Calculated properties

Crystal  Space group  Case  Method  Remark  Result  measured
LiMn3Pt4Sn4  P-43m  -  r2SCAN+rVV10  -  volume 19.7 Å³/atom  -
ScCu6Si2  P4/mmm  Hf substituting for Sc, 1 in 4  HSE06  -  density of states within about 0.4 eV of the Fermi level 0.268 states/eV per atom  -
LaTaSi3  P63/mmc  (11-20) surface, 12.4 Å film  r2SCAN+SOC  -  work function 4.39 eV  -
GaAl4P2As3  R3m  neutral phosphorus on the arsenic site (site 2 of 3), 70-atom supercell, referenced to the pure elements  LDA  doubtful: it includes the strain energy of another functional's geometry  defect formation energy -0.24 eV  -
HfCrSi  Pnma  (010) surface plane, film 6.8 angstroms in thickness  r2SCAN  -  surface energy 2.62 J/m2  -
MgNbCo2  Fm-3m  (110) surface plane, film 4.2 angstroms in thickness  rVV10+SOC  -  net moment 0.00 μB/atom  -
Fe3O4  I4_1/amd  iron-site tin (4-fold site), 1 out of 12  r2SCAN  -  density of states within about 0.4 eV of the Fermi level 0.467 states/eV per atom; spin polarisation near the Fermi level -99.96 %; net spin moment of the cell 50 μB; largest spin moment on one atom 3.898 μB  -
IrNiSi  F-43m  silicon-site zinc, 1 out of 8  rev-vdW-DF2  -  density of states within about 0.4 eV of the Fermi level 0.523 states/eV per atom  -
CaPt2In7  Fmmm  Zn substituting for In (12-fold site), 1 in 21  PBEsol  doubtful: it relaxed to a cell whose proportions differ from the given one's by over 8%  substitution energy 0.45 eV  -
GaSiO3  P-31m  -  MACE-MPA-0+D3(BJ) (machine-learned potential)  -  energy of formation -2.47 eV/atom  -
α-TiPd  -  palladium-site platinum, 1 out of 16  r2SCAN+SOC  -  density of states within about 0.4 eV of the Fermi level 1.058 states/eV per atom  -
InGa5P6  Pm  neutral Ga vacancy (site 2 of 5), 24-atom cell  r2SCAN  doubtful: the moment doesn't fit the electron count, so bands are partly filled on this k-mesh  net spin moment of the cell 1.469 μB; largest spin moment on one atom 0.282 μB  -
Cu6InGa  P-6m2  neutral indium on the copper site (site 1 of 2), 24-atom supercell, referenced to the pure elements  r2SCAN  -  defect formation energy 0.91 eV  -
Fe4Pt4Ni  I4/mmm  (110) surface plane, film 11.4 angstroms in thickness  HISS  doubtful: the run may have ended in a false, metastable or unconverged electronic or spin state  density of states within about 0.2 eV of the Fermi level 0.197 states/eV per atom; spin polarisation near the Fermi level 22.52 %; largest spin moment on one atom 3.557 μB  -
rhombohedral ScCuO2  -  copper-site hafnium, 1 out of 7  HSE06  -  calculated widest gap near the Fermi level 1.363 eV; calculated gap between filled and empty levels 0.000 eV; net spin moment of the cell 1 μB; largest spin moment on one atom 0.210 μB  undoped ScCuO2 (3-layer polytype, R-3m): optical gap = 3.88 eV (powder, UV-vis absorption spectra)
Sc5Ir6Sn  C2/m  scandium-site titanium (site 2 of 3), 1 out of 10  HSE06  -  substitution energy 0.46 eV  -
La2Cu2GeSn  P-6m2  (11-20) surface, 8.8 Å film  r2SCAN+SOC  doubtful: it includes the strain energy of another functional's geometry  surface energy 1.23 J/m2  -
Sc4Al3N7  Cm  nitrogen-site carbon (site 4 of 7), 1 out of 21  r2SCAN  -  lattice constant a 10.13 Å; lattice constant b 3.063 Å; lattice constant c 9.223 Å; mean distance from the doped site to its 6 nearest neighbours 2.205 Å; change in volume per atom 0.597 %  -
NaSr4B3N6  Im-3m  neutral B-on-N antisite, 28-atom cell  PBEsol+SOC  -  net spin moment of the cell 2 μB; largest spin moment on one atom 0.463 μB; largest orbital moment on one atom, in size 0.001 μB  -
Rb2ReCl6  Fm-3m  (111) surface plane, film 11.5 angstroms in thickness  HSEsol  not the ground state  net moment 0.33 μB/atom  -
La2PSe  C2/c  -  PET-OMAD-S (machine-learned potential)  -  bulk modulus 67 GPa  -
WAlO4  C2/m  -  DD-PBE0  -  calculated widest gap near the Fermi level 2.610 eV; calculated gap between filled and empty levels 2.610 eV  -
Nb3Sb2Te5  I-43m  -  HSE06  -  calculated widest gap near the Fermi level 1.273 eV; calculated gap between filled and empty levels 1.273 eV  -
V6IrNi  Pm-3  Co substituting for Ir, 1 in 4  LDA  doubtful: it includes the strain energy of another functional's geometry  substitution energy 1.06 eV  -